Y₄O₄I₃Br (space group Cm) by r²SCAN+D3(BJ) (remark: doubtful) => hole mass (harmonic mean over directions) 0.943 m_e
monoclinic gallium(III) oxide, -1.5% biaxial strain in the (001) plane by HSEsol => calculated smallest direct gap 4.224 eV [experiment: unstrained Ga2O3 (β, C2/m): smallest direct gap = 4.9 eV (ARPES)]
HfNb2N (space group P4/nmm) by LDA (remark: doubtful: it includes the strain energy of another functional's geometry) => energy of formation -1.02 eV per atom
K₄Ba₄AsP₃ (space group P4̄3m) by PBEsol (remark: doubtful) => mean electronic relative permittivity 6.221, long-wavelength refractive index (mean over directions) 2.494
IrGe (space group P213) by r2SCAN (remark: without LO-TO splitting) => top optical phonon 221 cm⁻¹
GeSi₄ (space group I4̄m2), at 1 GPa by HSE06 => volume 20.4 Å³ per atom
Na2HOCl (space group P21/m) by PBEsol => calculated band gap 3.82 eV
ScAg3As2O8 (space group C2/m) by r2SCAN => volume 13.3 Å³ per atom
alpha-titanium (space group P6₃/mmc), -0.8% uniaxial strain along [1-100] by PBEsol => mean transverse strain 0.245 %
carbon dioxide (CO₂) (space group P4₂/mnm), at 4 GPa by r²SCAN+D3(BJ) (remark: doubtful: two programs disagree under rVV10) => calculated smallest direct gap 8.042 eV
V₃Fe₅ intermetallic (space group R32) by PBEsol (remark: doubtful) => volume 11.3 Å³ per atom
sodium zinc oxide Na₂ZnO₂ (space group I4/mmm) by r2SCAN => energy of formation -1.50 eV per atom [experiment: Na2ZnO2 (phase not stated): formation enthalpy = -188 kcal/mol (298 K)]
cesium silver carbide CsAgC₂ (space group P4/mmm) by r²SCAN+rVV10 => energy of formation 0.32 eV per atom
W₅Ru₃ intermetallic (space group P4̄m2) by r2SCAN => energy of formation 0.11 eV per atom
MgLaZn intermetallic (space group P6̄2m) by r2SCAN => elastic constant C33 79.71 GPa, elastic constant C44 32.77 GPa, Poisson's ratio (Hill average) 0.293, longitudinal speed of sound in a polycrystal 3.847 km/s, transverse speed of sound in a polycrystal 2.083 km/s, elastic Debye temperature 235.8 K
copper scandium telluride CuScTe₂ (space group R3m) by HSE06 => lowest optical phonon at the zone centre (negative if imaginary) 24.85 cm⁻¹
TaReS₃Te (space group P3m1) by rVV10 => energy of formation -0.61 eV per atom
Ga₂Al₂AsBi₃ (space group P3m1) by PBEsol (remark: without LO-TO splitting) => top optical phonon 293 cm⁻¹
tin tantalum oxide SnTa₂O₆ (space group C2/c) by r2SCAN => volume 13.0 Å³ per atom [experiment: SnTa2O6 (Cc): volume = 12.85 Å³/atom (diffraction)]
Rb2HgGeSe4 (space group I-42m), -1% biaxial strain in the (100) plane by r2SCAN (remark: without LO-TO splitting) => top optical phonon 269 cm⁻¹
La₂NiGa₃ intermetallic (space group Pmm2) by PBEsol => volume 21.6 Å³ per atom
indium gallium antimonide InGa₃Sb₄ (space group I4̄2m) by PBEsol => elastic constant C44 35.01 GPa, highest zone-centre vibration of the computed cell 216.1 cm⁻¹, Poisson's ratio (Hill average) 0.264, Vickers hardness (empirical estimate) 4.149 GPa, longitudinal speed of sound in a polycrystal 3.903 km/s, transverse speed of sound in a polycrystal 2.212 km/s
lead diselenide (PbSe₂) (space group I4/mcm), +0.75% biaxial strain in the (001) plane by GFN1-xTB (tight binding) (remark: without LO-TO splitting) => top optical phonon 300 cm⁻¹
CaAgYZn intermetallic (space group P4mm) by r2SCAN => resistivity from phonons at 300 K (in the basal plane) 29.30 μΩ cm, resistivity from phonons at 300 K (along c) 37.64 μΩ cm, electron-phonon coupling constant λ 0.386, electrons' mean free path at 300 K 5.497 nm